Computed values

crystal & symmetry & case & observed & method & remark & result \\
\hline
SrCaS$_{2}$ & R-3m & - & - & HSE06+BSE & - & BSE refractive index at 589 nm 2.358 \\
Ta$_{6}$Te$_{3}$S & Amm2 & uniaxial strain ε = -2% along [010] & - & r2SCAN+D3(BJ) & - & density of electronic states g(E) within roughly 0.2 eV on either side of the Fermi level 0.567 states/eV per atom; strain-induced change in total energy 5.704 meV atom⁻¹; axial stress under uniaxial loading (tensile positive) -4.398 GPa \\
Mg2ZnO3 & P-6m2 & +2% biaxial strain in the (0001) plane & - & PET-OMAD-S (machine-learned potential) & - & strain-induced change in total energy 6.205 meV atom⁻¹; average in-plane normal stress (+ tensile, − compressive) 4.261 GPa \\
V$_{2}$GaC & R-3m & - & - & PET-MAD-S 1.6 (machine-learned potential) & - & frequency of the lowest Γ-point optical mode (negative values denote imaginary frequencies) 133.8 cm^-1 \\
Sr$_{2}$Sc & R-3m & - & - & AM05 & - & density of electronic states g(E) within roughly 0.2 eV on either side of the Fermi level 2.225 states/eV per atom; ⟨v$_{F}$⟩ 1.372 10⁵ m/s \\
Sc$_{3}$NiAl$_{3}$Si$_{2}$ & P-62m & - & - & DFT-r2SCAN & - & average volume per atom 16.4 Å3/atom \\
Li$_{3}$RhO$_{4}$ & Cmmm & -1% (010) biaxial strain & - & DFT (LDA) & - & calculated energy band gap 0.20 eV \\
Cu2GaBS4 & I-4 & - & - & DFT-PBEsol & without LO-TO splitting & highest phonon wavenumber at q = 0 (without LO–TO splitting) 611 cm^-1 \\
ScLiZnAl & F-43m & - & - & DFT-PBEsol & - & average volume per atom 15.7 Å3/atom \\
NaLiCdO$_{2}$ & C2/m & - & - & DFT (LDA) & doubtful & harmonic mean of the directional hole effective masses 0.758 m0 \\
Ag3PS4 & P-43m & +0.5% biaxial strain in the (111) plane & unstrained Ag3PS4 (Pmn21): volume = 21.32 Å³/atom (diffraction) & DFT-PBEsol & - & average volume per atom 21.0 Å3/atom \\
CsScCdF$_{6}$ & P312 & - & - & optB88-vdW & without LO-TO splitting & highest phonon wavenumber at q = 0 (without LO–TO splitting) 482 cm^-1 \\
Cd$_{4}$ZnTe$_{5}$ & R3m & - & - & DFT-HSE06 & without LO-TO splitting & highest phonon wavenumber at q = 0 (without LO–TO splitting) 182 cm^-1 \\
InGa$_{4}$Al$_{2}$As$_{7}$ & R3m & - & - & DFT-PBEsol & - & frequency of the lowest Γ-point optical mode (negative values denote imaginary frequencies) 31.68 cm^-1; lattice thermal conductivity (κ$_{xx}$ + κ$_{yy}$ + κ$_{zz}$)/3 at room temperature 17.23 W m⁻¹ K⁻¹; Tr(κ$_{L}$)/3 at room temperature with zero isotopic mass variance 17.39 W m⁻¹ K⁻¹ \\
MoNiGe & P-6m2 & - & - & LDA (VWN) & - & calculated energy band gap 0.00 eV \\
CdZn3Se3Te & P3m1 & +1.5% uniaxial strain along [11-20] & - & DFT-r2SCAN & - & strain-induced change in total energy 1.081 meV atom⁻¹; axial stress under uniaxial loading (tensile positive) 0.895 GPa \\
W$_{2}$C & P-31m & - & - & DFT-HSE06 & - & average volume per atom 12.3 Å3/atom \\
BeCd$_{3}$S$_{2}$Se$_{2}$ & R3m & +0.5% (10-10) biaxial strain & - & DFT-r2SCAN & - & average volume per atom 24.2 Å3/atom \\
RhCuAl$_{2}$ & Pmmm & same cell size and shape as AgCuAl$_{2}$ & - & GAM & - & density of electronic states g(E) within roughly 0.2 eV on either side of the Fermi level 0.379 states/eV per atom; ⟨v$_{F}$⟩ 6.839 10⁵ m/s \\
CaCdSi & P4/nmm & - & - & DFT-PBEsol & - & average volume per atom 22.4 Å3/atom \\
Ga$_{5}$N$_{4}$Sb & Cm & - & - & MACE-MPA-0 (machine-learned potential) & without LO-TO splitting & highest phonon wavenumber at q = 0 (without LO–TO splitting) 488 cm^-1 \\
Al$_{2}$SbBi & I-42d & - & - & DFT-PBEsol & - & frequency of the lowest Γ-point optical mode (negative values denote imaginary frequencies) 46.16 cm^-1 \\
Mg$_{2}$Zn$_{3}$S$_{2}$Te$_{3}$ & R3m & - & - & DFT-HSE06 & - & calculated E$_{g}$ (direct) 1.593 eV \\
Cr$_{3}$MnIn$_{2}$ & P4mm & - & - & DFT-PBEsol & doubtful & elastic modulus C$_{13}$ 75.54 GPa; elastic modulus C$_{33}$ 145.2 GPa; elastic modulus C$_{44}$ 87.97 GPa; largest atomic spin magnetic moment 2.380 μB; ν$_{H}$ 0.220; longitudinal wave velocity of the polycrystalline aggregate 4.845 km s⁻¹ \\